Simulation summary

Calculations on Sr6AsP2At3 [C2/c] with PET-MAD-S 1.6 (machine-learned potential) yield a Voigt–Reuss–Hill shear modulus of 14.47 GPa, an isotropic Young's modulus in the Voigt–Reuss–Hill (VRH) scheme of 36.58 GPa, a highest phonon frequency at q = 0 for the cell used in the calculation of 243.7 cm⁻¹, a total energy with respect to the C2/m configuration with 67% unlike-atom pairs of 0.000 meV per atom, a Poisson's ratio (Voigt–Reuss–Hill average) of 0.264 and an isotropic aggregate VP of 3.064 km s⁻¹.
Calculations on tetragonal Cd2OSe [P4/nmm, No. 129] with MS1 yield a calculated VBM–CBM gap of 0.0 eV.
Calculations on tetragonal LaBi2O4Cl [P4/mmm, No. 123] (+1% equibiaxial strain in (001)) with vdW-DF-C09 yield a calculated min. direct gap of 1.344 eV. In the lab, unstrained LaBi2O4Cl (P21/c) shows a band gap of 2.79 eV (powder, optical absorption edge).
Calculations on CoCu [P3m1] with r2SCAN yield a density of electronic states g(E) within roughly 0.2 eV on either side of the Fermi level of 0.417 states/eV per atom, a mean carrier speed at the Fermi energy of 6.080 10⁵ m/s, a spin polarisation of the electronic states near the Fermi level of -37.16 % and a largest single-site spin moment (m_max) of 1.927 μ_B.